rev-vdW-DF2 run on GeSi9C2 (space group P1), neutral Si vacancy (site 9 of 9), 24-atom cell, from the pure elements (remark: doubtful: it includes the strain energy of another functional's geometry) finished: formation energy = 2.03 eV
MACE-MPA-0 (machine-learned potential) run on ordered Al0.25In0.25Ga0.5Sb (space group Pm) finished: longitudinal speed of sound in a polycrystal = 3.927 km/s, transverse speed of sound in a polycrystal = 2.134 km/s, elastic Debye temperature = 225.0 K
PET-OMat-S+D3(BJ) (machine-learned potential) run on Bi2Sb4Se6Te3 (space group C2/m) finished: bulk modulus = 35 GPa
hybrid DFT (HSE06) run on Hf2ZrSeS5, sheet (remark: doubtful: it includes the strain energy of another functional's geometry) finished: energy of mixing from Hf3SeS5 and Zr3SeS5 as such sheets = 0.420 meV/atom
DFT (r2SCAN) run on CrB-type YbSi (space group Cmcm), neutral Ar_i, 32-atom cell, Yb-rich growth conditions (remark: doubtful) finished: formation energy = 4.52 eV
DFT-PBEsol run on PdPt3Se8 (space group R-3) finished: formation energy = -0.26 eV per atom
SevenNet-l3i5+D3(BJ) (machine-learned potential) run on ordered Sn0.5Ge2.5N4 (space group R-3m), O_N (next to 4 Ge), site fraction 1/16 finished: substitution energy = -1.66 eV
DFT (r2SCAN) run on WTe2, isolated sheet (remark: doubtful) finished: work function = 4.50 eV
PBEsol+D3(BJ) run on Hg4ZnTe5 (space group Cm), neutral Te vacancy (site 4 of 5), 30-atom cell, from the pure elements (remark: doubtful: it includes the strain energy of another functional's geometry) finished: formation energy = 3.69 eV
HSEsol run on SnBiSbTe4 (space group R3m) finished: calculated smallest direct gap = 0.435 eV
DFT-PBEsol run on YCo2Ge2 (space group I4/mmm), Fe substituting for Co, 1 in 10 finished: lattice constant a = 3.911 Å, lattice constant c = 9.988 Å, mean distance from the doped site to its 4 nearest neighbours = 2.295 Å, change in volume per atom = 0.144 %
DFT-PBEsol run on ordered Sn0.5Ge0.5O2 (space group I-4m2), (100) surface plane, 3.9-Å-thick slab (remark: doubtful: it includes the strain energy of another functional's geometry) finished: surface energy = 0.75 J/m²
DFT-PBE run on B4SbAs3 (space group P-43m) (remark: doubtful) finished: static dielectric constant = 10.6
DFT-PBEsol run on CuPt-ordered InP0.5As0.5, (11-20) surface plane, 4.2-Å-thick slab finished: surface energy = 0.50 J/m²
DFT-PBEsol run on MnP-type PdGe, (001) surface plane, 12.4-Å-thick slab finished: density of states within about 0.2 eV of the Fermi level = 0.399 states/eV per atom
PBE+D3(BJ) run on ZrSeTe (space group P-6m2), neutral V_Se, relative to the pure elements, supercell of 24 atoms finished: formation energy = 2.06 eV
DFT (r2SCAN) run on Au4NI (space group I-4m2), (100) surface plane, 14.4-Å-thick slab finished: surface energy = 0.47 J/m²
DFT-PBE run on Hf2TiGeO8 (space group Cm) finished: lattice constant a = 10.96 Å, lattice constant b = 3.924 Å, lattice constant c = 7.662 Å
revPBE+D3(BJ) run on hexagonal diamond Sn (space group P63/mmc), (0001) surface plane, H-capped slab of thickness 7.6 Å finished: calculated smallest direct gap = 0.314 eV [expt.: bulk Sn (Fd-3m): band gap = 0 eV (at an unstated temperature)]
DFT-PBEsol run on MgZn2S3 (space group R3m), Ga_Zn (site 1 of 2), site fraction 1/8 finished: lattice constant a = 3.883 Å, lattice constant c = 28.45 Å, mean distance from the doped site to its 4 nearest neighbours = 2.444 Å, change in volume per atom = 1.989 %
revPBE run on Si2C3, thin (001)-oriented layer, film thickness ~8 Å finished: calculated band gap = 0.00 eV
hybrid DFT (HSE06) run on SnGe2SeTe2 (space group P3m1), (11-20) surface plane, 4.1-Å-thick slab finished: calculated band gap = 1.08 eV
SevenNet-0 (machine-learned potential) run on InAlO3 (space group Cc) finished: formation energy = -2.23 eV per atom
DFT (r2SCAN) run on ordered AlAs0.5Sb0.5 (space group R3m) finished: volume = 26.1 Å³ per atom
optB88-vdW run on ordered Hf0.5Ti0.5S0.5Se1.5 (space group P3m1), Cl_Se (site 3 of 3), site fraction 1/12 (remark: doubtful: it includes the strain energy of another functional's geometry) finished: substitution energy = -1.05 eV
SevenNet-l3i5 (machine-learned potential) run on ordered In0.2Ga0.2Al0.6As (space group Cm) finished: bulk modulus = 60 GPa
PBE+D3(BJ) run on CuHFCl (space group R3m), sheet, 2 layers finished: height between the outermost atoms = 9.102 Å, mean spacing of the layers = 5.866 Å
DFT-PBE run on Sn2Ge2H, isolated sheet finished: work function = 4.48 eV
DFT-PBE run on TiNbCo4 (space group F-43m), W_Nb, site fraction 1/4 finished: lattice constant a = 6.667 Å, mean distance from the doped site to its 16 nearest neighbours = 2.773 Å, change in volume per atom = -0.678 %
PET-OMat-S (machine-learned potential) run on CuAg2TaSe4 (space group P-42m) finished: bulk modulus = 26 GPa
DFT-PBEsol run on MnAl2Te4 (space group I-42m), Ge_Al, site fraction 1/8 (remark: doubtful) finished: net spin moment of the cell = 0.009 μB, largest spin moment on one atom = 4.109 μB
DFT (LDA) run on ordered AlP0.2As0.6Sb0.2 (space group R3m), (11-20) surface plane, 8.1-Å-thick slab finished: electron affinity = 4.51 eV